Computed values

BiSbSe2Te in R3m, sheet, 1 layer by HSE06@PBE -> EA 4.5 eV
Mg1 O6 Ta2 in P42/mnm, Br-for-O substitution (site 2 of 2), 1 in 24 by OFR2 -> computed widest band gap in the vicinity of the Fermi level 2.882 eV, computed E_LUMO − E_HOMO 0.000 eV [measured: undoped Mg1 O6 Ta2 (P42/mnm): band gap 4.28 eV (absorption edge in optical transmission)]
Mo3 Ti5 in Pmm2, neutral interstitial B atom, 32-atom cell, Mo-rich by PET-OMAD-S (machine-learned potential) -> formation energy E_f -0.1 eV
In3 Ni1 Rh2 Y3 in P-62m, (10-10) slab, 6.4 Å film by DFT (LDA) -> mean density of states in a window of roughly ±0.2 eV centred on E_F 0.643 states/eV per atom
S4 Sn1 W1 in P-3m1, P-for-S substitution (site 3 of 4), 1 in 24 by DFT-PBEsol (remark: doubtful: it includes the strain energy of another functional's geometry) -> substitution energy E_sub 1.5 eV
Cs1 S2 Sc1 in R3m, (11-20) slab, 9.6 Å film by DFT-PBEsol -> EA 2.2 eV
Sb1 Sc3 Se2 in C2/c, (010) slab, 11.7 Å film by DFT-r2SCAN -> work function Φ 3.7 eV
K1 Li1 Sb1 Tl1 in R3m by PET-OMAD-S (machine-learned potential) -> formation energy per atom -0.4 eV per atom
Ag1 Ni1 O2 in C2/c, (001) slab, 5.0 Å film by DFT-HSE06 (remark: doubtful: it includes the strain energy of another functional's geometry) -> surface energy per unit area 0.4 J/m2
Al6 Sc2 Y1 in P6/mmm, (10-10) slab, 6.7 Å film by DFT-r2SCAN -> surface energy per unit area 1.4 J/m2
V-phase Sc2AlSi2, (100) slab, 13.1 Å film by DFT-r2SCAN -> work function Φ 3.6 eV
Ac1 Co1 Ir1 O6 in P312 by TM -> spin polarization near the Fermi level -4.92 %, maximum site-projected spin moment 1.087 Bohr magnetons